Computed values

compound, space group, case, measured, functional, remark, result
Ag2Ga, P-62m, -, -, GGA-PBE, -, length of lattice vector a 7.805 Å; c 2.948 Å; volumetric mass density 9.142 g/cc; mean nearest-neighbour distance 2.762 Å; smallest interatomic separation 2.719 Å
HgS, P63mc, "(10-10) surface, 7.2 Å film", -, GGA-PBE, doubtful: it includes the strain energy of another functional's geometry, surface energy γ 0.19 J/m²
monoclinic K2O3SY2, "Pm, no. 6", -, -, GGA-PBEsol, -, volume per atom 18.3 Å³/atom
β-GaSe, -, "Ga_{Se}[0], 32 atoms/cell", -, PBE+D3(BJ), -, average outward movement of the atoms coordinating the defect site 0.073 Å; maximum atomic displacement in the host lattice 0.123 Å
rhombohedral BaTiO3, R3m, "N substituting for O, 16.7% N", "undoped BaTiO3 (tetragonal, P4mm): band gap 3.3 eV", GGA-PBE, -, computed widest gap in the density of states around EF 0.801 eV; computed highest occupied to lowest unoccupied eigenvalue gap 0.000 eV
byströmite (MgO6Sb2), -, -, "band gap 4.05 eV (powder, UV-vis diffuse reflectance)", LDA, -, computed widest gap in the density of states around EF 1.146 eV; computed highest occupied to lowest unoccupied eigenvalue gap 1.146 eV
monoclinic AlCu2InO4, "C2/m, no. 12", -, -, SevenNet-0 (machine-learned potential), -, "arithmetic mean of the Voigt and Reuss shear moduli 46.89 GPa; E_VRH 126.5 GPa; Poisson's ratio νH in the Hill approximation 0.349; polycrystalline longitudinal sound velocity 5.995 km/s; speed of sound (shear waves, polycrystal) 2.885 km/s; Debye characteristic temperature from elastic data 418.7 K"
trigonal Mo2SSe3, "P3m1, no. 156", "V_{Se}[0] (site 1 of 3), 24 atoms/cell", -, PBE+D3(BJ), -, average outward movement of the atoms coordinating the defect site -0.050 Å; maximum atomic displacement in the host lattice 0.063 Å
rhombohedral Ge2TiZr (11-20), "R-3m, no. 166", 7.6 Å slab, -, GGA-PBE, -, mean nearest-neighbour distance 2.592 Å; vertical distance between the film's topmost and bottommost nuclei 6.278 Å; smallest interatomic separation 2.499 Å
hexagonal B2Nb (10-11), -, 12.5 Å slab, -, PET-OMat-S (machine-learned potential), -, surface energy γ 1.88 J/m²
dhcp Pd (0001), -, 4.5 Å slab, -, optB88-vdW, -, N(E) within ~0.2 eV of EF 2.451 states/eV per atom
hexagonal Al4LaTi (11-20), "P6/mmm, no. 191", 6.7 Å slab, -, r²SCAN, -, N(E) within ~0.2 eV of EF 0.620 states/eV per atom
tetragonal MgO6Sr2W (100), -, 11.1 Å slab, -, GGA-PBEsol, -, mean nearest-neighbour distance 2.004 Å; vertical distance between the film's topmost and bottommost nuclei 10.62 Å; smallest interatomic separation 1.809 Å
tetragonal BaNi2P4, "I4/mmm, no. 139", "V_{Ni}[0], supercell size: 28 atoms, reference: pure elements", -, PET-OMat-S (machine-learned potential), -, formation energy E_f 1.60 eV
trigonal AlInN3Sc, "P3m1, no. 156", "S_{N} (next to 3 Al and 3 Sc), sublattice concentration 1/12", -, RPBE, doubtful: it includes the strain energy of another functional's geometry, substitution energy 1.99 eV
orthorhombic MgO5Zr2 (001), "Cmcm, no. 63", 15.6 Å slab, -, GGA-PBE, -, conduction band minimum below the vacuum level 1.48 eV
NbMoAl6, P4/mmm, "Sn substituting for Al (next to 8 Al and 4 Mo), 1 in 24", -, GGA-PBE, -, substitution energy 1.54 eV
matlockite-type BaFI, P4/nmm, "(100) surface, 6.9 Å film", -, RPBE, -, ionization potential (IP) 4.71 eV
InGa2AlSb4, P3m1, "(11-20) surface, 8.8 Å film", -, LDA, -, ionization potential (IP) 5.01 eV
orthorhombic LaNbO7Y2, "Cmcm, no. 63", -, -, SevenNet-0 (machine-learned potential), -, formation energy per atom -3.33 eV per atom
WC-type NNb, "P-6m2, no. 187", -, -, GGA-PBE, doubtful, N(E) within ~0.4 eV of EF 0.132 states/eV per atom
monoclinic Ag2P2S3Te3, "Cm, no. 8", -, -, PET-OMat-S (machine-learned potential), doubtful: the cell and its end members may not have kept one structure, alloy formation enthalpy from the C2/m parent compounds AgPS3 and AgPTe3 31.46 meV per atom
zinc-blende GaAs, F-43m, "(110) surface, 18.4 Å film", "electron affinity 4.07 eV (single crystal, (110) face, photoelectric threshold minus gap)", GGA-PBE, -, conduction band minimum below the vacuum level 4.22 eV
zircon-type GdO4V, -, -, -, GGA-PBE, -, highest spin magnetic moment among all atomic sites 6.778 Bohr magnetons